First-principles data

With r2SCAN, we obtain for a neutral In vacancy in Gd3InSi (I4/mcm) (In-rich) a defect formation energy of 2.1 eV.

Calculations on BaLa2ZnO5 (I4/mcm, No. 140) with r²SCAN0 yield a total magnetic moment per atom of 0.0 Bohr magnetons per atom.

With r2SCAN, we obtain for the AgPtPS2 (130) surface (Cmc21, No. 36) a surface energy per unit area of 0.8 J/m².

Calculations on the Y2CS (10-14) surface (R-3m, No. 166) with r²SCAN+rVV10 yield an ionization potential (IP) of 3.7 eV.

With r2SCAN, we obtain for Y3GaO (Pnma, No. 62) a shear modulus G of 35 GPa and an elastic modulus of 91 GPa.

With r²SCAN+U+rVV10, we obtain for CrO2 (Pnma) a crystal density of 4.54 g/cc, a ΔE vs. competing phases of 88 meV per atom and an electronic DOS g(EF) of 0.14 per eV per atom. Experimentally, CrO2 (rutile, P42/mnm) has a density of 4.89 g/cm³ (X-ray density).

Calculations on hexagonal cesium manganese trifluoride (P63/mmc, No. 194) (gap: HSE06, wavelength: 589, thickness: 500) with r²SCAN+U with independent particles and HSE06's gap, at long wavelengths yield a zero-frequency IPA refractive index n(0) of 1.56 and a long-wavelength birefringence in the independent-particle approximation of 0.002. Experiment gives it a refractive index of 1.527 (powder, at 589 nm, in the basal plane, grain immersion).

Calculations on Mg8Hg7Zn16GeS32 (P-42m, No. 111) with r²SCANh yield a theoretical bandgap energy of 1.6 eV.

Calculations on Li2ZnGeTeS3 (P1, No. 1) with r²SCAN+rVV10 yield an incompressibility of 42 GPa.

With r²SCANh, we obtain for Ca8Ge7MoO24 (P-1) an enthalpy of formation of -2.5 eV atom⁻¹.

Calculations on Al4V2O9 (P-3c1, No. 165) with r²SCAN+U yield a mean atomic volume of 9 Å3/atom.

Calculations on the Mg3Zr5 (011) surface (Pmm2, No. 25) (slab: large) with the study of adsorption in BEEF-vdW (on RPBE's structures) yield a BEEF-vdW error estimate for E_ads(O) of 0.24 eV.

Calculations on K2HfTe3 (P21/m) with r²SCAN+rVV10 yield an enthalpy of formation of -1.2 eV atom⁻¹.

With PET-MAD, by classical dynamics at 300 K, we obtain for antiperovskite Sc3InN (temperature: 1200) a linear thermal expansivity at 300 K by molecular dynamics using a universal machine-learned force field of 14.2 10⁻⁶/K.

Calculations on Sr6YRh(BO3)6 (R-3, No. 148) with r2SCAN yield a mean atomic volume of 12 Å3/atom.

Calculations on ScNiGa (C2/m, No. 12) with r2SCAN yield a total magnetic moment per atom of 0.0 Bohr magnetons per atom.

Calculations on Ir2HfSi (Cmcm, No. 63) with r2SCAN yield a crystal density of 16.06 g/cc, a ΔE vs. competing phases of 25 meV per atom, an E_coh per atom of 7.33 eV atom⁻¹ and an electronic DOS g(EF) of 0.57 per eV per atom.

Calculations on interstitial Ge in Zn2SnGeP4 (I-4) with the study of a defect in DD-RSH-CAM (with r²SCAN's lattice and size correction) yield a DD-RSH-CAM donor ionization energy of 1.22 eV and a DD-RSH-CAM depth of the defect's deepest level from the nearer band edge of 0.82 eV.

With r2SCAN, we obtain for Co12Al36Br (Cm, No. 8) (spin-restricted) a mean atomic volume of 14 Å3/atom.

Calculations on NiAsO3 (P-31m, No. 162) with r²SCAN+U+rVV10 yield a shear modulus G of 50 GPa and an elastic modulus of 131 GPa.

Calculations on Cu2CdSnSe3S (Cm, No. 8) with r2SCAN yield a mean atomic volume of 24 Å3/atom.

With r²SCAN0, we obtain for Y16Al15MoO48 (P-1) a crystal density of 5.50 g/cc and a ΔE vs. competing phases of 10 meV per atom.

With r2SCAN, we obtain for Pb2La2O7 (Fd-3m, No. 227) a shear modulus G of 68 GPa and an elastic modulus of 176 GPa.

With PBEsol against the same mixture relaxed again, we obtain for orthorhombic MnAl6 (compare: mixture) a ΔE vs. competing-phase mixture (PBEsol) of -25 meV per atom.